Calculated properties

Compound; Symmetry; Theory; Share of its atoms other than O and H that dissolve or leave as gas at pH 0 and 0 V [%]; Volume of the solids with oxygen that it turns into at pH 0 and 0 V, over its own; Driving force to decompose in water at pH 0 and 0 V [eV per atom]
PbMo6Se6S2; P1; a Pourbaix diagram (r²SCAN, with tabulated energies of ions and oxides); 20; 0.0; 0.26